Simulation summary

Q: What does PBEsol give for PtNiSi (F-43m)?
A: The calculated bandgap is 0.0 eV.
Experiment gives PtNiSi (P-62m) a band gap of 0 eV (metallic, no gap).

Q: What does LDA give for LiTiRhSi (F-43m)?
A: The calculated bandgap is 1.0 eV.

Task: estimate the GLLB-SC result for CdHgZn2Se4 (P-42m) (at the lattice parameters of CdHgZn2S4).
Answer: calculated bandgap 1.4 eV

Q: What does r2SCAN+D4 give for BeO (Pm-3n) (at 10 GPa)?
A: The calculated bandgap is 6.0 eV.
As measured, BeO (P63mc) at ambient pressure has a band gap of 10.6 eV.

Task: estimate the HSE06 result for barium orthothiosilicate (P21/m) (at the lattice parameters of Sr2SiS4).
Answer: calculated bandgap 3.8 eV

Q: What does r²SCAN give for Sc2CdO4 (R3m) (at the lattice parameters of Sc2ZnO4)?
A: The calculated bandgap is 2.9 eV.

Task: estimate the HSE12s result for LaAgMgGa4 (P4/mmm).
Answer: calculated bandgap 0.0 eV

Q: What does evGW@r2SCAN give for Mg2CuInSe4 (I-42m) (at the lattice parameters of Mg2CuGaSe4)?
A: The calculated bandgap is 2.0 eV.